BN [P-6m2], +1.5% biaxial strain in the (0001) plane | HSE06@PBE | calculated lowest direct band-gap energy E_dir 5.675 eV; vs experimental value: BN (hexagonal (layered), P63/mmc): smallest direct gap = 6.42 eV (film, 300 K, photocurrent excitation spectroscopy)
In4Te2SeS, two-dimensional crystal, uniaxial strain εxx = -1.5%, x ∥ shortest lattice vector | DFT (PBE) | calculated lowest direct band-gap energy E_dir 0.939 eV
cubic strontium chloride | GW (G0W0 from PBE) | calculated lowest direct band-gap energy E_dir 8.104 eV; vs experimental value: band gap = 7.5 eV
silica (SiO2) [No. 40], (100)-plane biaxial strain: +2% | GLLB-SC | calculated lowest direct band-gap energy E_dir 10.03 eV; vs experimental value: unstrained SiO2 (P42/mnm): optical gap = 8.75 eV (single crystal, 290 K, optical absorption threshold)